| Formula | Space group | System | Method | Remark | Maximum zone-center phonon frequency (no LO-TO splitting) [cm-1] | measured |
|---|---|---|---|---|---|---|
| Sc5Co4Pt | P4/mmm | - | PET-OMat-S (machine-learned potential) | without LO-TO splitting | 305 | - |
| InLaS2 | No. 38 | - | PET-OMAD-S (machine-learned potential) | without LO-TO splitting | 256 | - |
| BiIn | No. 129 | +2.4% biaxial strain parallel to (001) | rev-vdW-DF2 | without LO-TO splitting | 104 | - |
| TaWC2 | No. 25 | - | HISS | without LO-TO splitting | 674 | - |
| Ra2ZnSeO6 | Fm-3m | on the lattice of Ra2ZnTeO6 | r2SCAN meta-GGA | without LO-TO splitting | 548 | - |
| CsCl-type InPd | - | - | HSEsol | without LO-TO splitting | 148 | - |
| AuSr2P | No. 225 | - | PET-OMat-S (machine-learned potential) | without LO-TO splitting | 138 | - |
| beta-Mg2Si | - | -1.5% biaxial strain parallel to (110) | r2SCAN meta-GGA | without LO-TO splitting | 308 | unstrained Mg2Si (Fm-3m): highest zone-centre phonon 267 cm⁻¹ (at 300 K) |
| SnAuNi2 | No. 225 | - | r2SCAN meta-GGA | without LO-TO splitting | 195 | - |
| CuGeNS | No. 186 | - | BEEF-vdW | without LO-TO splitting | 1003 | - |
| AlCu2Ni2 | No. 139 | - | EAM (force field) | without LO-TO splitting | 281 | - |
| Al5P2AsN2 | No. 119 | P = 1.5 GPa | r2SCAN meta-GGA | without LO-TO splitting | 609 | - |